BaCeP₂O₈ [C2] was studied in DFT-r2SCAN, where its energy above the convex hull equals 23 meV atom⁻¹, its cohesive energy (E_coh) equals 6.01 eV per atom and its density equals 4.55 g/cm³. AuNa₃O₂ [Ibam] was studied in DFT-r2SCAN, where its mean atomic volume equals 14 Å³ per atom. Experimentally, AuNa3O2 (P42/mnm) has a volume of 17.97 Å³/atom (diffraction). Pd₇Ca₃Si₄ [C2/m] was studied in DFT-r2SCAN, where its ρλ along the worst axis equals 30.6 ×10⁻¹⁶ Ω m². AlTe [Fmm2] was studied in r2SCAN + spin-orbit coupling, where its hole-band spin splitting equals 0.00 meV, its spin splitting of the conduction band equals 0.00 meV and its coefficient α of the linear-in-k spin splitting in the conduction band equals 0.08 eV Å.